## monoclinic SnTaSe4 (P2/m, No. 10)
PBE+D3(BJ) results
lattice constant a: 5.901 Å
lattice constant b: 3.630 Å
lattice constant c: 6.770 Å

## monoclinic ScLuSi2O7 (C2, No. 5)
r²SCAN results
lattice constant a: 6.642 Å
lattice constant b: 8.641 Å
lattice constant c: 4.694 Å

## monoclinic SnZrS4 (P2/m, No. 10)
PBE+D3(BJ) results
lattice constant a: 5.763 Å
lattice constant b: 3.640 Å
lattice constant c: 6.395 Å

## monoclinic PdTiZr2Si4 (Pm, No. 6), Ge substituting for Si (next to 2 Pd, 5 Si, 2 Ti and 3 Zr), 12.5% Ge
r²SCAN results
lattice constant a: 5.312 Å
lattice constant b: 3.743 Å
lattice constant c: 6.628 Å
mean distance from the doped site to its 12 nearest neighbours: 2.859 Å
change in volume per atom: 0.999 %

## Fe2Si (I4/mmm)
GGA-PBEsol results
lattice constant a: 2.666 Å
lattice constant c: 8.777 Å
density: 7.439 g/cm³
mean distance to the nearest neighbour: 2.359 Å
shortest distance between two atoms: 2.359 Å
expt.: Fe2Si (phase not stated): density = 7 g/cm³

## TlIn3N4 (P3m1), Cd substituting for In (site 2 of 3), 1 in 12
GGA-PBEsol results
lattice constant a: 3.569 Å
lattice constant c: 11.60 Å
mean distance from the doped site to its 4 nearest neighbours: 2.234 Å
change in volume per atom: 0.256 %

## trigonal Cd2SrAs2 (P-3m1, No. 164), under +1.2% of biaxial strain in the (0001) plane (on the ordered crystal's own axes)
GGA-PBEsol results
lattice constant a: 4.495 Å
lattice constant c: 7.285 Å
expt.: unstrained Cd2SrAs2 (P-3m1): a = 4.46, c = 7.42 Å

## SrI2 (Pnma), Br substituting for I (3-fold site), 1 in 16
GGA-PBE results
lattice constant a: 12.59 Å
lattice constant b: 5.012 Å
lattice constant c: 8.470 Å
mean distance from the doped site to its 3 nearest neighbours: 3.136 Å
change in volume per atom: -0.850 %